Simulation summary

- In<sub>3</sub>GaAl<sub>3</sub>P<sub>7</sub> (space group R3m): DFT-PBEsol ΔH<sub>f</sub> -0.36 eV atom⁻¹
- NbPt<sub>4</sub>S<sub>6</sub>Se<sub>4</sub> (space group P3m1): r2SCAN+rVV10 ΔH<sub>f</sub> -0.59 eV atom⁻¹
- CdPbAs2 (space group Amm2): DFT-PBEsol ΔH<sub>f</sub> 0.10 eV atom⁻¹
- CsMnOsO<sub>6</sub> (space group P-31m): DFT (LDA) (remark: doubtful: it includes the strain energy of another functional's geometry) ΔH<sub>f</sub> -1.70 eV atom⁻¹
- tantalum(IV) oxide (space group P-3m1): SevenNet-0 (machine-learned potential) (remark: doubtful: it includes the strain energy of another functional's geometry) ΔH<sub>f</sub> -2.37 eV atom⁻¹
- ordered GeS<sub>0.25</sub>Se<sub>1.5</sub>Te<sub>0.25</sub> (space group P3m1): r2SCAN+SOC (remark: doubtful: it includes the strain energy of another functional's geometry) ΔH<sub>f</sub> -0.12 eV atom⁻¹
- PbHgZn<sub>2</sub>Te<sub>2</sub>Se<sub>2</sub> (space group P1): DFT-PBEsol ΔH<sub>f</sub> -0.33 eV atom⁻¹
- ordered Hg<sub>0.2</sub>Mg<sub>0.8</sub>Te (space group R3m): r2SCAN+rVV10 (remark: doubtful: it includes the strain energy of another functional's geometry) ΔH<sub>f</sub> -0.85 eV atom⁻¹
- Hf3Zr3RuSb2 (space group P-62m): MS0 ΔH<sub>f</sub> -0.65 eV atom⁻¹
- ordered W<sub>0.5</sub>Mo<sub>0.5</sub>Se<sub>0.75</sub>Te<sub>1.25</sub> (space group P3m1): DFT (LDA) (remark: doubtful: it includes the strain energy of another functional's geometry) ΔH<sub>f</sub> -0.34 eV atom⁻¹
- 1T-NbS2 (space group P-3m1): r2SCAN+D3(BJ) ΔH<sub>f</sub> -1.26 eV atom⁻¹; vs expt.: NbS2 (phase not stated): formation enthalpy -356 kJ/mol (298.15 K)
- Hg4SnTe4Se (space group Cm): PET-OMat-S+D3(BJ) (machine-learned potential) ΔH<sub>f</sub> -0.09 eV atom⁻¹
- ordered Cs<sub>0.5</sub>K<sub>0.5</sub>HCl<sub>2</sub> (space group I422): DFT-HSE06 ΔH<sub>f</sub> -1.32 eV atom⁻¹
- CaBi<sub>2</sub>S<sub>4</sub> (space group R-3m): PET-MAD-S 1.6+D3(BJ) (machine-learned potential) ΔH<sub>f</sub> -1.08 eV atom⁻¹
- LaAuSeSO8 (space group P3m1): SevenNet-l3i5 (machine-learned potential) ΔH<sub>f</sub> -1.34 eV atom⁻¹
- Ag4Cu3 (space group I4/mmm): DFT-r2SCAN ΔH<sub>f</sub> 0.08 eV atom⁻¹
- IrAuS4 (space group P2/m): DFT-PBEsol ΔH<sub>f</sub> -0.33 eV atom⁻¹
- HgInPS (space group R3m): RPA@r2SCAN ΔH<sub>f</sub> -0.32 eV atom⁻¹
- α-MoB2 (space group P6/mmm): DFT-r2SCAN ΔH<sub>f</sub> -0.27 eV atom⁻¹; vs expt.: formation enthalpy -96.2 kJ/mol (hexagonal, 298 K)
- ordered In<sub>0.8</sub>Ga<sub>0.2</sub>Sb<sub>0.8</sub>As<sub>0.2</sub> (space group I-4m2): DFT-r2SCAN ΔH<sub>f</sub> -0.25 eV atom⁻¹
- ScInS<sub>3</sub> (space group Cmc2<sub>1</sub>): rev-vdW-DF2 ΔH<sub>f</sub> -1.33 eV atom⁻¹
- potassium niobium oxide (space group P4mm): SCAN+rVV10 ΔH<sub>f</sub> -2.89 eV atom⁻¹; vs expt.: KNbO3 (orthorhombic perovskite, Amm2): formation enthalpy -1336 kJ/mol (powder, 298 K, oxide melt solution calorimetry with thermochemical cycle)
- Sc<sub>3</sub>HfAg<sub>4</sub> (space group I4/mmm), I4/mmm order with 42% unlike pairs: r2SCAN+SOC (remark: doubtful: it includes the strain energy of another functional's geometry) ΔH<sub>f</sub> -0.18 eV atom⁻¹
- Co<sub>3</sub>Pb (space group Cmcm): WC (remark: doubtful: it includes the strain energy of another functional's geometry) ΔH<sub>f</sub> 0.37 eV atom⁻¹
- CdZr<sub>3</sub>Se (space group Cmcm): DFT-r2SCAN ΔH<sub>f</sub> -0.57 eV atom⁻¹
- CdSnBr<sub>6</sub> (space group P-3): PBEsol+D3 (remark: doubtful: it includes the strain energy of another functional's geometry) ΔH<sub>f</sub> -1.00 eV atom⁻¹
- Zn<sub>3</sub>SiO<sub>2</sub>F<sub>6</sub> (space group P-3m1): DFT (LDA) (remark: doubtful: it includes the strain energy of another functional's geometry) ΔH<sub>f</sub> -2.68 eV atom⁻¹
- Na2ZnSnCl6 (space group R3): PET-OMat-S (machine-learned potential) ΔH<sub>f</sub> -1.50 eV atom⁻¹
- BaWN3 (space group C2/m): DFT (LDA) (remark: doubtful: it includes the strain energy of another functional's geometry) ΔH<sub>f</sub> -1.17 eV atom⁻¹
- La<sub>3</sub>Ni<sub>2</sub>N<sub>3</sub>P<sub>2</sub> (space group I4/mmm): DFT-PBEsol ΔH<sub>f</sub> -1.31 eV atom⁻¹
- TaRuCoAl (space group Pmmm): DFT-HSE06 ΔH<sub>f</sub> -0.64 eV atom⁻¹
- Ti<sub>4</sub>IrAl<sub>5</sub> (space group P4/mmm): DFT-HSE06 (remark: doubtful: it includes the strain energy of another functional's geometry) ΔH<sub>f</sub> -0.59 eV atom⁻¹